With r²SCAN, we obtain for strontium palladium bismuth antimonide (Sr2Pd4BiSb3) (space group P-4m2) an interband ε_2 at 0.5 eV of 112, an interband ε_2 at 0.75 eV of 43, an interband ε_2 at 1 eV of 27, an interband ε_2 at 1.25 eV of 25, an interband ε_2 at 1.5 eV of 15 and an interband ε_2 at 2 eV of 6.6.
Calculations on calcium palladium platinum antimonide (Ca2PdPt3Sb4) (space group P-4m2) with r²SCAN yield a resistivity–mean free path product along the worst axis of 25.7 ×10⁻¹⁶ Ω m².
Calculations on Ca3Au8Bi (space group P3m1) with r²SCAN yield an average Bader volume of Ca of 14.0 Å^3, an average Bader volume of Au of 23.2 Å^3 and an average Bader volume of Bi of 28.1 Å^3.
With r²SCAN, we obtain for NiCuAu4 intermetallic (space group C2/m) a Fermi-level DOS including spin-orbit effects of 0.39 per eV per atom.
With r²SCAN, we obtain for barium cobalt carbide (Ba3CoC4) (space group C2/m) an average Bader volume of Ba of 27.3 Å^3, an average Bader volume of Co of 20.0 Å^3 and an average Bader volume of C of 16.9 Å^3.
With r²SCAN+U, we obtain for RbFeH2P2O6 (space group P63mc) an electron DOS effective mass of 12 m_0, an effective density of states in the conduction band at 300 K of 1e+21 per cm³, an energy separation to the next conduction band of the same spin of 0.00 eV, a hole mass of 2.1 m_0, a DOS effective mass m*_DOS (holes) of 3.9 m_0 and an effective valence band density of states (300 K) of 1.9e+20 per cm³.
With r²SCAN, we obtain for Gd3Mg3HgIn2 intermetallic (space group P-62m) an In 5s electron count per atom (filled states) of 1.3, a normalized first moment of the occupied In 5s projected density of states about E_F of -5.54 eV, an In 5p electron count per atom (filled states) of 2.9 and a normalized first moment of the occupied In 5p projected density of states about E_F of -1.49 eV.
With r²SCAN+U, we obtain for barium nickel rhenium oxide (Ba2NiReO6) (space group Fm-3m) a magnetization of 0.27 T and a spin polarization at E_F of 100 %. In experiments on it, the saturation moment per atom is 0.1 μB.
With r²SCAN, we obtain for Rb2Mg2O3 (space group P21/c) a hole effective mass at 8° from [101] of 5.5 m_0, a hole effective mass at 15° from [10−1] of 16 m_0 and a m_h* (∥ b) of 17 m_0.
Calculations on Li2CdSnSe4 (space group Pna21) with r²SCAN+rVV10 yield an average Bader volume of Li of 3.8 Å^3, an average Bader volume of Cd of 22.0 Å^3, an average Bader volume of Sn of 21.0 Å^3 and an average Bader volume of Se of 39.3 Å^3.
Calculations on IrFrTeO6 (space group Imma) with r²SCAN yield an abs(m_spin) on Ir (SOC) of 0.58 μB.
Calculations on Sc2ZnGa3 (space group Fmmm) with r²SCAN yield an absorption cross section per unit volume of a small sphere in water from 400 to 700 nm of 13 μm²/μm³ and an absorption cross section per unit volume of a small sphere in water from 700 to 1350 nm of 5.7 μm²/μm³.
With r²SCAN, we obtain for La5RuAg4 intermetallic (space group P4/mmm) a bulk modulus B_0 of 57 GPa.
With r²SCAN+U, we obtain for FeSbO4 (space group I-4m2) a m_h (∥ ab) of 5.8 m_0 and a hole effective mass along the c axis of 6.2 m_0.
With r²SCAN, we obtain for K2SbF5 (space group P21/c) an effective electron mass in the b direction of 1.1 m_0, an electron effective mass m_e* at 6° from the (001) normal of 2.2 m_0 and an electron effective mass m_e* at 6° from a of 2.8 m_0.
With r²SCAN, we obtain for Ba4IrAg2 intermetallic (space group C2/m) a Fermi-level DOS including spin-orbit effects of 0.50 per eV per atom.
Calculations on Co3GaGe2 (space group P6/mmm) with r²SCAN yield a V_zz(Co) of -4.22 ×10²¹ V/m², a (V_xx − V_yy)/V_zz at the Co site of 0.57, a Co NQCC (absolute value) of 42.9 MHz, a frequency of the uppermost Co NQR line of 8.89 MHz, a V_zz(Ga) of 23.1 ×10²¹ V/m² and a (V_xx − V_yy)/V_zz at the Ga site of 0.02.
With r²SCAN+rVV10, we obtain for C10H20F2N2O2Si2 (space group P21/c) an electron band mass of 14.00 m_0.
Calculations on HgZnF6 (space group P-1) with r²SCAN yield a DOS at E_F of 0.17 per eV per atom.
With r²SCAN+U+rVV10, we obtain for barium vanadium bromide (Ba2VBr6) (space group P21/c) a magnetization M of 0.00 μ_B/atom.
Calculations on Sr3Rh7Sn2 intermetallic (space group R-3m) with r²SCAN yield an interband ε_2 at 0.5 eV of 76, an interband ε_2 at 0.75 eV of 56, an interband ε_2 at 1 eV of 48, an interband ε_2 at 1.25 eV of 47, an interband ε_2 at 1.5 eV of 32 and an interband ε_2 at 2 eV of 19.
Calculations on Hf4NbAl3 intermetallic (space group P4/mmm) with r²SCAN yield an interband ε_2 at 0.5 eV of 28, an interband ε_2 at 0.75 eV of 30, an interband ε_2 at 1 eV of 37, an interband ε_2 at 1.25 eV of 38, an interband ε_2 at 1.5 eV of 35 and an interband ε_2 at 2 eV of 33.
Calculations on TaMn4Ir (space group F-43m) with r²SCAN yield an abs(m_spin) on Mn (SOC) of 2.81 μB and an abs(m_spin) on Ir (SOC) of 0.23 μB.
Calculations on Ag5Al3 (space group P1) with r²SCAN yield a free-carrier plasma frequency of 6.52 eV, a square root of the mean-square Fermi velocity of 10.8 ×10⁵ m/s, a ρ_0 × λ of 13.1 ×10⁻¹⁶ Ω m², a minimum plasma energy ħω_p of 6.16 eV, a plasma frequency along the direction where it is highest of 6.84 eV and an electrical resistivity times electron mean free path (ρ·λ) for transport along the best axis of 12.4 ×10⁻¹⁶ Ω m².